Simulation summary

GeO in Pmma by HSE06+D3(BJ) (remark: doubtful) -> calculated electronic band gap 0.7 eV
Au₃TaTe₄ in P4̄2m, under biaxial strain of +2% in the (001) plane by DFT-r2SCAN -> relative change in the (001) interplanar spacing -1.382 %
Ge₃SnSe₂Te₂ in P4/mmm by PET-OMAD-S (machine-learned potential) -> mean atomic volume 25 Å³/atom
C₇H₆ClNO₄S in P1̄, -0.5% uniaxial deformation along [001] by rVV10 (remark: doubtful: the cell may not be fully relaxed) -> mean atomic volume 11 Å³/atom; vs experiment: unstrained C7H6ClNO4S (P-1): volume = 11.39 Å³/atom (298 K, diffraction)
K3AuGe4 in Pmmn by DFT-r2SCAN -> conduction-band effective mass 0.58 m_e
CsTl₂TaSe₄ in I4̄2m by DFT-PBEsol -> bulk modulus 19 GPa
copper niobate in C2/m by DFT-HSE06 (remark: not the ground state) -> net magnetization 0.1 μB/atom
Mg₃HfCo₈ in P3m1 by DFT-PBEsol -> net magnetization 0.7 μB/atom
FePt₂Zn in P4/mmm, under biaxial strain of +2.4% in the (001) plane by SOGGA -> mean atomic volume 14 Å³/atom
CuGe in P2₁3 by DFT-PBEsol -> crystal density 7.774 g cm⁻³, mean NN distance 2.588 Å, unit-cell parameter a 4.882 Å, mean distance between the copper site and the 13 closest atoms 2.799 Å
α-tetrathiafulvalene (C₆H₄S₄), at 0.5 GPa by CAM-B3LYP -> calculated electronic band gap 5.1 eV
Mg₂MnCl₆ in C2/m, in the ferromagnetic phase by DFT (LDA) (remark: doubtful) -> conduction-band effective mass 2.46 m_e
CaZrO3 in Cmcm by rigid-ion Morse (force field) -> mean atomic volume 13 Å³/atom; vs experiment: CaZrO3 (Pm-3m): volume = 12.99 Å³/atom (diffraction)
Ga₂TeSe in P6̄m2 by MACE-MPA-0+D3(BJ) (machine-learned potential) -> ΔE_f -0.4 eV/atom
Na₄UO₅ in I4/m, +0.75% uniaxial deformation along [001] by DFT-PBEsol (remark: without LO-TO splitting) -> highest phonon wavenumber at q = 0 (without LO–TO splitting) 670 1/cm
FeNbF₆ in Fm3̄m by PET-OMat-S (machine-learned potential) -> mean atomic volume 17 Å³/atom; vs experiment: FeNbF6 (R-3): volume = 14.85 Å³/atom (diffraction)
C₄₂F₂₈ in P1̄ by PBEsol+D3(BJ) (remark: doubtful: it includes the strain energy of another functional's geometry) -> ΔE_f -0.6 eV/atom
PbCdS2 in I-42d by PET-MAD-S 1.6 (machine-learned potential) -> mean atomic volume 27 Å³/atom
AgLuS₂ in R3̄m by DFT-r2SCAN -> calculated electronic band gap 2.4 eV
UCo₄In in F4̄3m by DFT-PBEsol -> mean atomic volume 13 Å³/atom
Pb2Zn3S4Se in R3m by PET-MAD-S 1.6 (machine-learned potential) (remark: without LO-TO splitting) -> highest phonon wavenumber at q = 0 (without LO–TO splitting) 321 1/cm
ZnSc₂GeN₄ in I4̄2m, lattice fixed to that of ZnGa₂GeN₄ by DFT-PBEsol -> mean NN distance 1.884 Å, mean distance between the scandium site and the 4 closest atoms 1.997 Å
In₅P₂Sb₃ in Imm2 by DFT-r2SCAN -> ΔE_f -0.3 eV/atom
TiWCSi in R3m, under biaxial strain of +1.2% in the (0001) plane by PBEsol+DMFT -> largest local d moment surviving at long times in the paramagnet 0.121 Bohr magnetons, largest instantaneous d-shell moment m_inst 1.568 Bohr magnetons, QP mass enhancement 1.067